First-principles data

PBEsol run on PdHgF6 [R-3, rhombohedral] (remark: without LO-TO splitting) finished: maximum zone-center phonon frequency (no LO-TO splitting) = 562 cm⁻¹
WC run on chalcopyrite AgTlSe2 [I-42d, tetragonal] finished: volume = 29.3 Å³/atom [measured: AgTlSe2 (P-31m): volume 28.01 Å³/atom (diffraction)]
rVV10 run on AsPO2F6 [P-1] (remark: without LO-TO splitting) finished: maximum zone-center phonon frequency (no LO-TO splitting) = 1124 cm⁻¹
r2SCAN+rVV10 run on LiSr2AsO [P4/mmm, tetragonal] finished: enthalpy of formation = -1.90 eV atom⁻¹
MACE-MPA-0+D3(BJ) (machine-learned potential) run on GeBiTe3 [P-31m] finished: volume = 32.4 Å³/atom
PBEsol run on TaAuNi2 [I4/mmm, tetragonal] finished: elastic stiffness c13 = 210.4 GPa, elastic stiffness c33 = 258.1 GPa, elastic stiffness c44 = 124.0 GPa, ν_VRH = 0.366, polycrystalline longitudinal elastic wave velocity vl = 4.624 km/s, vt (polycrystal) = 2.126 km/s
PBEsol run on Nb2W3Mo4 [P-3m1], -1% biaxial strain in the (0001) plane finished: volume = 15.7 Å³/atom
HSE06 run on MgGaAlSeS2Te [P1, triclinic], biaxial ε∥ = -1.6%, (001) plane finished: calculated energy band gap = 2.94 eV
r2SCAN run on LiLa2NbO6 [P21/c], +0.5% biaxial strain in the (001) plane finished: d_max from Nb to its first coordination shell = 2.000 angstrom, perpendicular strain ε⊥ along the (001) normal = -0.462 %
r2SCAN run on Bi2WO6 (BWO) [Aea2, orthorhombic], uniaxial strain ∥ [010]: -2.25%, transverse dimensions constant finished: average distance from each atom to its closest neighbor = 1.981 angstrom, d_max from O to its first coordination shell = 2.762 angstrom
r2SCAN run on Rb2La2SSe3 [P3m1, trigonal] finished: directionally averaged hole effective mass (harmonic mean) = 0.888 m₀
r2SCAN+rVV10 run on AlGeTe3 [P-31m] finished: ρ = 5.367 g/cc, average distance from each atom to its closest neighbor = 2.591 angstrom, a = 6.935 angstrom, c-axis length = 7.167 angstrom, average Ge-site bond length (4 nearest neighbors) = 2.529 angstrom
r2SCAN run on Cu2AlGaO4 [P-3m1, trigonal], m/n superlattice, m = 1, n = 1 (remark: doubtful: two programs disagree under PBEsol) finished: lattice thermal conductivity κL along c at 300 K = 50.47 W/m-K
optB86b-vdW run on Au4S4I3Br [P1] (remark: doubtful: it includes the strain energy of another functional's geometry) finished: enthalpy of formation = -0.22 eV atom⁻¹
HSE06 run on Na6OTe2 [Fm-3m, cubic] finished: ρ = 3.020 g/cc, average distance from each atom to its closest neighbor = 2.462 angstrom, a = 9.654 angstrom, average distance from the Na site to its first coordination shell = 2.188 angstrom
r2SCAN run on Rb2TiBr6 (rubidium hexabromotitanate(IV)) [I4/m, tetragonal] finished: ε(0) = 8.3
LDA run on Pd5Ge2Si3 [P4/mmm] (remark: doubtful: it includes the strain energy of another functional's geometry) finished: enthalpy of formation = -0.33 eV atom⁻¹
SevenNet-0+D3(BJ) (machine-learned potential) run on RbCsS [P4/nmm, tetragonal] finished: elastic stiffness c44 = 3.75 GPa, ν_VRH = 0.344, polycrystalline longitudinal elastic wave velocity vl = 2.533 km/s, vt (polycrystal) = 1.235 km/s, elastic Debye temperature θD = 121.8 K
PBEsol run on Al2B4N3P3 [C222, orthorhombic], under uniaxial strain of +1.5% in the [100] direction finished: volume = 10.2 Å³/atom
HISS run on Ge3CO8 [P1], on the lattice of Si3CO8 (remark: without LO-TO splitting) finished: maximum zone-center phonon frequency (no LO-TO splitting) = 1226 cm⁻¹
r2SCAN run on Cu5Bi [C2/m] finished: enthalpy of formation = 0.24 eV atom⁻¹
PBEsol run on MgZn2Sc2O6 [R3m, rhombohedral], constrained to the MgZn2In2O6 lattice finished: ε(0) = 20.2
HSE06 run on AlNbO4 (aluminium niobate) [I4_1md, tetragonal] finished: a = 6.457 angstrom, c-axis length = 5.894 angstrom, ρ = 4.970 g/cc, average distance from each atom to its closest neighbor = 1.888 angstrom, shortest center-to-vertex distance in the Nb coordination polyhedron = 1.902 angstrom, d_max from Nb to its first coordination shell = 2.050 angstrom
LAK run on Th4N4Br3Cl [I4mm, tetragonal] finished: directionally averaged hole effective mass (harmonic mean) = 1.077 m₀
LDA run on SiO2 [Ibam] finished: calculated energy band gap = 5.47 eV [measured: SiO2 (amorphous, fused silica): band gap 8.9 eV]
PBEsol run on Zn3CdBi2P2N8 [P1] finished: bulk elastic modulus = 141 GPa
optB88-vdW run on CrTiSi3C5 [P3m1] finished: maximum spin magnetic moment on a single atom = 1.995 μ_B
PBEsol run on NbV2In3 [C2/m] finished: elastic Debye temperature θD = 319.2 K
LDA run on Pb5S3Se2 [Immm, orthorhombic] finished: calculated Eg (direct) = 0.206 eV
r2SCAN+D4 run on NaCuC2 [P4/mmm, tetragonal], uniaxial strain ∥ [100]: +1%, transverse dimensions constant finished: calculated energy band gap = 1.03 eV
PBEsol run on MgCN2 (magnesium cyanamide) [R-3m, rhombohedral], uniaxial strain ∥ [11-20]: -2.4%, transverse dimensions constant finished: elastic strain energy = 3.296 meV atom⁻¹, applied uniaxial stress (σ > 0 for tension) = -3.843 GPa
SevenNet-0 (machine-learned potential) run on Y6AgAu3In2 [I4mm, tetragonal] finished: VRH shear modulus G = 12.90 GPa, Hill-averaged Young's modulus = 36.37 GPa, highest Γ-point phonon frequency of the simulation cell = 147.9 cm⁻¹, mixing energy relative to Y3Ag2In and Y3Au2In in the P4/mmm structure = -0.089 meV atom⁻¹, ν_VRH = 0.410, polycrystalline longitudinal elastic wave velocity vl = 3.226 km/s